orthorhombic NbW3Mo (space group Fmm2) (+1% axial strain in the [010] direction) was studied in MACE-MPA-0 (machine-learned potential), where its atomic volume equals 16.4 Å³ per atom.
Within HSE12s, tetragonal CH4N2Se (space group P-421m) (remark: doubtful) is found to have a directional harmonic mean hole mass ⟨1/mh*⟩⁻¹ of 2.256 mₑ.
rhombohedral In7NP3As3 (space group R3m) was studied in HSE06 hybrid DFT, where its calculated band-gap energy equals 0.00 eV.
Within MACE-MPA-0 (machine-learned potential), Ta2Ni2GeSi (space group Pmc21) is found to have an atomic volume of 13.8 Å³ per atom.
tetragonal K2BaSiSe4 (space group I-42m) was studied in DFT-LDA, where its directional harmonic mean hole mass ⟨1/mh*⟩⁻¹ equals 1.028 mₑ.
Within rSCAN, YAgCuCd (space group F-43m) is found to have an atomic volume of 19.5 Å³ per atom.
AgMnSnSe4 (space group Imma) was studied in DFT (PBEsol), where its average DOS within approximately ±0.4 eV of the Fermi level equals 0.382 states/eV per atom, its spin polarization near the Fermi level equals -13.13 %, its polycrystalline shear modulus in the Voigt-Reuss-Hill approximation equals 20.84 GPa, its VRH Young's modulus equals 55.95 GPa, its largest local spin magnetic moment μ_spin equals 2.799 μ_B and its Poisson's ratio (Voigt–Reuss–Hill average) equals 0.342.
Within r2SCAN meta-GGA, tetragonal Hf2Ir3CuSi4 (space group P-4m2) is found to have a B0 of 204 GPa.
Within HISS, triclinic C10H12P2O8S2 (space group P-1) is found to have a calculated Eg^dir of 4.547 eV.
tetragonal CdZn3Se4 (space group I-42m) was studied in B3PW91, where its calculated Eg^dir equals 2.276 eV. Measurements on CdZn3Se4 (alloy, F-43m) find a band gap of 2.46 eV (film, 15 K, photoluminescence).
Within r2SCAN meta-GGA, trigonal La2Y3LuO9 (space group P3m1) ((10-10) biaxial strain, ε = +0.8%) is found to have an atomic volume of 14.4 Å³ per atom.
rhombohedral CS14 (space group R-3m) was studied in PET-OMat-S+D3(BJ) (machine-learned potential) (remark: without LO-TO splitting), where its highest optical phonon frequency at Γ equals 1520 cm⁻¹.
orthorhombic Hf3Sc3Rh4In6 (space group Amm2) was studied in DFT (PBEsol), where its average DOS within approximately ±0.4 eV of the Fermi level equals 0.556 states/eV per atom.
triclinic HfTi7O16 (space group P1) was studied in r2SCAN meta-GGA, where its calculated band-gap energy equals 2.80 eV.
Within r2SCAN meta-GGA, tetragonal ZrNbPt12Sb2 (space group I4/mmm) is found to have an atomic volume of 16.4 Å³ per atom.
Within mBEEF, trigonal Sc2MnRh3 (space group P-3m1) is found to have a magnetization M of 0.78 μB per atom.
Within r2SCAN meta-GGA, rhombohedral USn (space group R-3m) is found to have an E_f of -0.01 eV atom⁻¹.
Within r2SCAN meta-GGA, MoCu3 (space group Fm-3m) is found to have an average DOS within approximately ±0.2 eV of the Fermi level of 0.713 states/eV per atom and an average Fermi velocity of 2.840 10⁵ m/s.
monoclinic CoNi2 (space group C2/m) was studied in DFT-LDA (remark: doubtful: it includes the strain energy of another functional's geometry), where its E_f equals 0.00 eV atom⁻¹.
Bi2SiN2O2 (space group P-3m1) (on the lattice of Bi2CN2O2) was studied in HSE06 hybrid DFT, where its threshold energy for strong absorption (10 per micrometer) equals 2.037 eV, its optical reflectance for 589 nm light equals 28.64 %, its refractive index at 589 nm equals 3.203, its k at 589 nm equals 0.538, its refractive index at 193 nm equals 2.563 and its k at 193 nm equals 1.570.
cubic Cs2IrF6 (space group Fm-3m) was studied in DFT-LDA (remark: doubtful: it includes the strain energy of another functional's geometry), where its E_f equals -2.50 eV atom⁻¹.
Within r2SCAN50, rhombohedral MoSbF6 (space group R-3) (using the MoBiF6 cell parameters) is found to have a largest local spin magnetic moment μ_spin of 2.668 μ_B and a median ħω of optical transitions of 14.25 eV.
Within HSE06 hybrid DFT, orthorhombic BaBi2S4 (space group Cmcm) (using the SrBi2S4 cell parameters) (remark: doubtful) is found to have a k at 589 nm of 0.112.
orthorhombic TaWMo4CuIr (space group Pmm2) was studied in HISS (remark: doubtful: the average over energy may be far from the value at the Fermi level itself, and can even change the other way), where its average DOS within approximately ±0.2 eV of the Fermi level equals 0.632 states/eV per atom.